First-principles data

[r²SCAN+D3(BJ)] 4H-gallium selenide, two-dimensional crystal, 1 layer: calculated energy band gap = 2.57 eV [expt.: GaSe (P63mc): band gap = 2.3 eV (film, 3 layers, 77 K, scanning tunnelling spectroscopy)]
[r²SCAN] Ta₂TiSiC₄ (space group P3m1), (112̄0) slab, 8.2 Å film: calculated energy band gap = 0.00 eV
[HSE] RhNi₄Al₅ (space group P4/mmm), (101) slab, 8.5 Å film: calculated energy band gap = 0.00 eV
[HSE] Sc₂SnN (space group R3̄m), (112̄0) slab, 4.9 Å film: calculated energy band gap = 0.00 eV
[HSE] RbAgO₂ (space group C2/c): calculated energy band gap = 2.97 eV
[HSE12s] Ba₂LaRh (space group P4/nmm), (101) slab, 12.0 Å film: calculated energy band gap = 0.00 eV
[r²SCAN] CsClF (space group I4/mmm): calculated energy band gap = 3.54 eV
[AM05] Pt₄Au₅ (space group I4/mmm), (110) slab, 18.1 Å film: calculated energy band gap = 0.00 eV
[HISS] Li6LaCeBi4 (space group C2/m) (remark: doubtful): calculated energy band gap = 0.34 eV
[HSEsol] LaZn₂As₂ (space group P3̄m1): calculated energy band gap = 0.00 eV
[HSE] Cs₂PbBr₄ (space group C2/m), (100) slab, 12.5 Å film: calculated energy band gap = 3.87 eV
[r²SCAN] tantalum diselenide (space group C2/m): calculated energy band gap = 0.00 eV [expt.: TaSe2 (2H, P63/mmc): band gap = 0 eV (a metal, no gap)]
[r²SCAN] V₂PtNi₈ (space group C2/m), (001) slab, 10.8 Å film: calculated energy band gap = 0.00 eV
[WC] PdNi₄, (100)-oriented film, about 7 Å thick ({211} on the underlying cubic axes), with Pt for the outermost Ni: calculated energy band gap = 0.00 eV
[r²SCAN] BeZnCuGaSe₄ (space group I4̄): calculated energy band gap = 1.62 eV
[HSE] LiHf₂N₃ (space group C2/m): calculated energy band gap = 2.91 eV